Formula & Space group & Case & Functional & Remark & Result & observed \\
\hline
Ba5HoNi3Ag3 & Pmc2_1 & - & DFT (PBE) & - & average volume per atom 30.6 Å^3/atom & - \\
KFeSnO4 & Pnma & - & PBE+U & - & E$_f$ -1.82 eV atom⁻¹ & - \\
alpha-NaS & - & at 2 GPa & DFT (PBE) & - & calculated E$_g$^dir 1.745 eV & - \\
Mg2CdZn5O8 & Cm & -1% biaxial strain in the (001) plane & DFT (PBEsol) & - & average volume per atom 12.3 Å^3/atom & - \\
LuNbO4 & P21 & - & MACE-MPA-0 (machine-learned potential) & without LO-TO splitting & highest-frequency Γ mode without LO–TO splitting 733 cm^-1 & - \\
Ti2NbS2Se4 & P3m1 & on the lattice of Ti2VS2Se4 & rev-vdW-DF2 & - & mean distance to the closest neighbouring atom 2.503 Å; mean Nb-site bond distance (CN = 6) 2.544 Å & - \\
SnGeSi$_2$O$_8$ & P3 & +0.8% biaxial strain in the (0001) plane & GLLB-SC & - & calculated E$_g$^dir 6.718 eV & - \\
MgCdZnO3 & P3m1 & - & PBE0 & - & calculated bandgap 2.70 eV & - \\
CdZnO$_2$ & P3m1 & +0.75% uniaxial strain along [0001] & PET-OMat-S (machine-learned potential) & - & strain energy 0.266 meV per atom; uniaxial stress (+ tensile, − compressive) 0.807 GPa & - \\
CdF$_2$ & - & ultrathin sheet, +2% biaxial strain in its plane & DFT-LDA & - & valence band maximum below the vacuum level 8.74 eV & - \\
PbTaO$_3$ & Pm$\bar{3}$m & - & DFT (PBEsol) & - & E$_f$ -2.14 eV atom⁻¹ & - \\
WMoO$_6$ & C2/m & - & MACE-MPA-0 (machine-learned potential) & doubtful & average volume per atom 14.3 Å^3/atom & - \\
L10 NiFe & P4/mmm & +1% uniaxial strain along [001] & DFT (PBEsol) & - & density of electronic states g(E) within roughly 0.2 eV on either side of the Fermi level 0.623 states/eV per atom; average Fermi velocity 4.504 10⁵ m/s; spin polarization near E$_F$ -32.72 %; maximum local spin moment 2.551 Bohr magnetons; strain energy 0.727 meV per atom; uniaxial stress (+ tensile, − compressive) 2.023 GPa & unstrained Fe0.5Ni0.5 (alloy, Fm-3m): ordered moment 2.54 μB (single crystal, for Fe, 300 K, disordered, neutron scattering) \\
Pd2AuAgZn2 & P-6m2 & - & SevenNet-l3i5 (machine-learned potential) & - & average volume per atom 15.9 Å^3/atom & - \\
Ag2In3 & C2/m & - & PBEsol+D3(BJ) & - & density of electronic states g(E) within roughly 0.2 eV on either side of the Fermi level 0.347 states/eV per atom & - \\
In$_4$BP$_5$ & Cm & -1% biaxial strain in the (001) plane & r2SCAN meta-GGA & - & hole eff. mass (directional harmonic avg.) 0.173 mₑ; strain energy 1.964 meV per atom; mean in-plane stress (negative in compression) -1.343 GPa & - \\
Pt$_2$Ni$_2$GeSi$_3$ & Pm & -1.6% biaxial strain in the (100) plane & DFT (PBEsol) & - & average volume per atom 13.7 Å^3/atom & - \\
In$_3$AlSb$_2$As$_2$ & C2 & +0.8% biaxial strain in the (100) plane & HSE06 hybrid DFT & - & calculated E$_g$^dir 0.515 eV & - \\
zinc blende BP & - & - & r²SCAN+rVV10 & - & K$_0$ 171 GPa & bulk modulus 173 GPa (zinc blende, elastic measurements) \\
omeiite (OsAs$_2$) & Pnnm & - & DFT (PBE) & - & min. optical phonon freq. at Γ (imag. as negative) 127.7 cm^-1 & - \\
β-MgPd3 & Pm-3m & - & DFT (PBEsol) & - & average volume per atom 14.9 Å^3/atom & - \\
SrPb$_2$V$_6$O$_{18}$ & R3m & - & PBE+U & - & maximum local spin moment 0.000 Bohr magnetons & - \\
rhombohedral Al$_4$C$_3$ & R$\bar{3}$m & - & PBE+D3 & - & effective mass of electrons 0.34 mₑ & - \\
HfTi$_3$AlN$_3$ & P$\bar{3}$m1 & +3.6% uniaxial strain along [0001] & HSE06 hybrid DFT & - & calculated bandgap 0.00 eV & - \\
Ni$_2$IrCuAl$_2$ & P$\bar{4}$m2 & - & PW91 & - & calculated bandgap 0.00 eV & - \\
Ba$_2$VNbO$_6$ & P4/mmm & - & MACE-MPA-0 (machine-learned potential) & - & min. optical phonon freq. at Γ (imag. as negative) -29.55 cm^-1 & - \\
Ag$_4$SrP$_2$ & R$\bar{3}$m & - & DFT (PBE) & - & density of electronic states g(E) within roughly 0.2 eV on either side of the Fermi level 0.093 states/eV per atom & - \\
Pd$_2$Ni$_2$AuIn$_5$ & Pm & -2% biaxial strain in the (001) plane & DFT (PBEsol) & - & lattice parameter along the a axis 5.273 Å; unit-cell parameter b 4.304 Å; length of lattice vector c 7.911 Å; mass density 10.19 g/cm3; mean distance to the closest neighbouring atom 2.622 Å; shortest Ni–neighbor distance in the first coordination shell 2.594 Å & - \\
1T-ZrSe$_2$ & P$\bar{3}$m1 & - & r²SCAN+D3(BJ) & - & E$_f$ -1.58 eV atom⁻¹ & - \\
In$_2$PAs & R3m & +2.4% biaxial strain in the (0001) plane & PBE+D3(BJ) & - & strain energy 11.27 meV per atom; mean in-plane stress (negative in compression) 2.682 GPa & - \\
Sn$_2$SSe & Pmn2$_1$ & - & rev-vdW-DF2 & - & average volume per atom 25.9 Å^3/atom & - \\
FeBO$_3$ & R$\bar{3}$c & on the lattice of ScBO3 & AM05 & - & magnetic moment 1.00 Bohr magnetons per atom & - \\